Simulation summary

When Ge6S2Se3Te (P2/m) is calculated with r2SCAN meta-GGA, the density is 5.432 g/cm³, the mean distance to the nearest neighbour is 2.771 Å, the lattice constant a is 6.853 Å, the lattice constant b is 3.970 Å, the lattice constant c is 9.712 Å and the β of the conventional cell is 90.06 °.

When LiBaAs (P63/mmc) is calculated with r2SCAN meta-GGA, the density is 4.447 g/cm³, the mean distance to the nearest neighbour is 2.934 Å, the lattice constant a is 4.621 Å, the lattice constant c is 8.852 Å and the mean distance from the Ba site to its 12 nearest neighbours is 3.466 Å.

We ran r2SCAN meta-GGA on Al3Mo4 (I4/mmm) and found that its density is 7.207 g/cm³, its mean distance to the nearest neighbour is 2.691 Å, its lattice constant a is 3.233 Å, its lattice constant c is 20.49 Å and its mean distance from the Mo site to its 9 nearest neighbours is 2.718 Å.

When fluorite-type SrCl2 (Fm-3m) (-1.5% biaxial strain in the (001) plane) is calculated with DFT (PBEsol), the density is 3.254 g/cm³, the mean distance to the nearest neighbour is 2.973 Å, the shortest distance from Cl to its first shell of neighbours is 2.973 Å, the longest distance from Cl to its first shell of neighbours is 2.973 Å and the strain normal to the (001) plane is 0.905 %. Measurements on unstrained SrCl2 (Fm-3m) find a density of 3.05 g/cm³ (given as specific gravity).

When Bi2ClLaO4 (P4/mmm) is calculated with DFT (PBEsol), the density is 7.819 g/cm³, the mean distance to the nearest neighbour is 2.414 Å, the lattice constant a is 3.934 Å, the lattice constant c is 9.006 Å and the mean distance from the La site to its 8 nearest neighbours is 2.476 Å. In the lab, it shows a = 3.955, c = 9.127 Å (X-ray and neutron powder diffraction).

We ran r2SCAN meta-GGA on Co2GeNiSi2 (P4mm) and found that its density is 7.494 g/cm³, its mean distance to the nearest neighbour is 2.399 Å, its lattice constant a is 2.769 Å, its lattice constant c is 8.825 Å and its mean distance from the Ni site to its 14 nearest neighbours is 2.656 Å.

When Cs2NbO6Ta (Imm2) is calculated with HSE06 hybrid DFT, the density is 5.652 g/cm³, the mean distance to the nearest neighbour is 2.070 Å, the lattice constant a is 7.102 Å, the lattice constant b is 7.270 Å, the lattice constant c is 7.234 Å and the mean distance from the Cs site to its 12 nearest neighbours is 3.278 Å.

We ran r2SCAN meta-GGA on MoNb3Ru2 (P4/mmm) and found that its density is 9.920 g/cm³, its mean distance to the nearest neighbour is 2.730 Å, its lattice constant a is 3.187 Å, its lattice constant c is 9.504 Å and its mean distance from the Nb site to its 8 nearest neighbours is 2.755 Å.

We ran r2SCAN meta-GGA on Al5Ga (Cmmm) and found that its density is 3.525 g/cm³, its mean distance to the nearest neighbour is 2.802 Å, its lattice constant a is 4.064 Å, its lattice constant b is 12.06 Å, its lattice constant c is 3.933 Å and its mean distance from the Ga site to its 12 nearest neighbours is 2.840 Å.

We ran r2SCAN meta-GGA on InAsS4 (I-4) and found that its density is 3.342 g/cm³, its mean distance to the nearest neighbour is 2.228 Å, its lattice constant a is 5.826 Å, its lattice constant c is 9.309 Å and its mean distance from the As site to its 4 nearest neighbours is 2.175 Å.

We ran r2SCAN meta-GGA on GaLa2Ni3 (P-6m2) and found that its density is 7.158 g/cm³, its mean distance to the nearest neighbour is 2.615 Å, its lattice constant a is 4.129 Å, its lattice constant c is 8.228 Å and its mean distance from the Ga site to its 3 nearest neighbours is 2.384 Å.

When AsGaN3Sc3 (P3m1) is calculated with r2SCAN meta-GGA, the density is 4.136 g/cm³, the mean distance to the nearest neighbour is 2.119 Å, the lattice constant a is 3.573 Å, the lattice constant c is 11.67 Å and the mean distance from the Sc site to its first shell of neighbours is 2.126 Å.

We ran r2SCAN meta-GGA on Ba2AgCuS4 (P4/mmm) and found that its density is 4.721 g/cm³, its mean distance to the nearest neighbour is 2.576 Å, its lattice constant a is 6.872 Å, its lattice constant c is 4.278 Å and its mean distance from the Ba site to its 6 nearest neighbours is 3.239 Å.

When As4BaGe4Sr (P2/m) is calculated with r2SCAN+rVV10, the density is 5.532 g/cm³, the mean distance to the nearest neighbour is 2.720 Å, the lattice constant a is 6.973 Å, the lattice constant b is 4.034 Å, the lattice constant c is 9.000 Å and the β of the conventional cell is 104.9 °.

When Ta2MoWC2 (P3m1) is calculated with r2SCAN meta-GGA, the density is 14.04 g/cm³, the mean distance to the nearest neighbour is 2.143 Å, the lattice constant a is 3.086 Å, the lattice constant c is 9.549 Å and the mean distance from the Mo site to its 3 nearest neighbours is 2.131 Å.

We ran r2SCAN meta-GGA on Se4SnTi (P2221) and found that its density is 4.373 g/cm³, its mean distance to the nearest neighbour is 2.450 Å, its lattice constant a is 5.906 Å, its lattice constant b is 10.54 Å, its lattice constant c is 5.886 Å and its mean distance from the Se site to its 2 nearest neighbours is 2.475 Å.